DFT results

r2SCAN run on AlBN2 (Pmn21), at 12 GPa finished: maximum first-shell N–neighbour separation r_max = 1.849 Å, volume change = -4.186 %
HISS run on Li2BeSiTe4 (I-4), at 4 GPa finished: theoretical minimum direct energy gap = 2.574 eV
SevenNet-l3i5 (machine-learned potential) run on InB3N4 (Cm), biaxial ε∥ = -0.5%, (001) plane finished: energy difference ΔE with respect to the unstrained lattice = 0.553 meV atom⁻¹, average in-plane normal stress (+ tensile, − compressive) = -1.919 GPa
AM05 run on TaW3Mo4 (Pmmm), +1.5% biaxial strain in the (100) plane finished: D(E) averaged from about 0.2 eV below to about 0.2 eV above EF = 0.547 states/eV per atom
LAK run on LuO (P63/mmc) finished: D(E) averaged from about 0.2 eV below to about 0.2 eV above EF = 0.312 states/eV per atom, avg. Fermi velocity vF = 4.128 10⁵ m/s
PBEsol run on In2Ir (P-62m) finished: V/N = 19.0 Å³/atom
PBEsol run on Ga2In2AsP2Sb (P2), biaxial ε∥ = -1%, (100) plane finished: energy difference ΔE with respect to the unstrained lattice = 1.449 meV atom⁻¹, average in-plane normal stress (+ tensile, − compressive) = -0.914 GPa
PBEsol run on K (Im-3m), biaxial ε∥ = -2%, (001) plane finished: V/N = 70.3 Å³/atom; vs experimental value: unstrained K (Im-3m): volume = 71.77 Å³/atom (66 K, diffraction)
rMS-RPBEl run on AgLaF4 (P4/mmm) finished: theoretical minimum direct energy gap = 3.258 eV
HSE06 run on Ir2MnGa (P4/mmm) finished: V/N = 14.0 Å³/atom
HISS run on Ta4GeSi7 (Pmm2), keeping the W4GeSi7 lattice finished: theoretical band gap = 0.00 eV
HSE06 run on HfIn2Br2I4 (C2/m) finished: average distance from the In site to its 5 nearest neighbors = 3.529 Å